First-principles data

Compound & Space group & Case & Functional & Remark & Bulk modulus [GPa] & measured \\
\hline
GeHfO4 & P21/c & - & DFT (PBE) & - & 204 & GeHfO4 (I41/a): bulk modulus 242 GPa \\
A-type Y$_2$O$_3$ & - & - & PET-OMat-S+D3(BJ) (machine-learned potential) & - & 146 & Y2O3 (Ia-3): bulk modulus 145 GPa \\
cubic ZrSrO$_3$ & - & - & MACE-MPA-0+D3(BJ) (machine-learned potential) & - & 162 & ZrSrO3 (Pnma): bulk modulus 157 GPa (powder, quoted from McKnight et al. and Knight and Bull) \\
Zn4S3Te & Cm & - & Stillinger-Weber (force field) & - & 86 & - \\
In$_3$BiO$_6$ & R3 & - & DFT (PBEsol) & - & 146 & - \\
Al$_4$Ni$_3$Ag & P4/mmm & - & PET-OMat-S (machine-learned potential) & - & 136 & - \\
L12 FePt3 & Pm-3m & - & PET-OMat-S (machine-learned potential) & not the ground state & 205 & - \\
AlScCu$_2$O$_4$ & C2/m & - & SevenNet-l3i5 (machine-learned potential) & - & 148 & - \\
AlPd6Au & P4/mmm & - & SevenNet-0 (machine-learned potential) & - & 152 & - \\
CaLi$_2$ & Fd$\bar{3}$m & - & DFT (LDA) & - & 18 & - \\
MoTiTa$_2$O$_8$ & Imm2 & - & PET-OMat-S (machine-learned potential) & - & 197 & - \\
ZnI$_2$ & P4$_2$/nmc & - & r2SCAN+D3(BJ) & - & 16 & - \\
PtAs$_2$ & Pnnm & - & PET-OMat-S (machine-learned potential) & - & 133 & PtAs2 (cubic pyrite, Pa-3): bulk modulus 224 GPa (powder, synchrotron X-ray diffraction in diamond anvil cell) \\
Cu$_3$Ni$_3$Sb$_2$ & Pmm2 & - & PET-OMat-S (machine-learned potential) & - & 132 & - \\
fcc Cu & - & - & EAM (force field) & - & 138 & bulk modulus 137 GPa (fcc) \\
Nb$_3$TaC$_3$ & R3m & - & MACE-MPA-0 (machine-learned potential) & - & 281 & - \\
In2PSb & P-4m2 & - & PBE+D3 & - & 50 & - \\
AlMoTaTi & F$\bar{4}$3m & - & PET-OMat-S (machine-learned potential) & - & 165 & - \\
VW$_2$HfN$_2$ & P4mm & - & SevenNet-0 (machine-learned potential) & - & 297 & - \\
HgMnTe$_2$ & P$\bar{4}$m2 & - & MACE-MPA-0 (machine-learned potential) & not the ground state & 40 & - \\
Ba$_5$OSe$_4$ & I4/mmm & - & SevenNet-l3i5 (machine-learned potential) & - & 36 & - \\
Ti2TaNb2N5 & C2/m & - & SevenNet-l3i5 (machine-learned potential) & - & 300 & - \\
D03 AlCu$_3$ & - & - & DFT (LDA) & - & 164 & - \\
Ag$_2$Ba$_2$PSb & P$\bar{6}$m2 & at the lattice parameters of Ba$_2$Ag$_2$PAs & SevenNet-0 (machine-learned potential) & - & 65 & - \\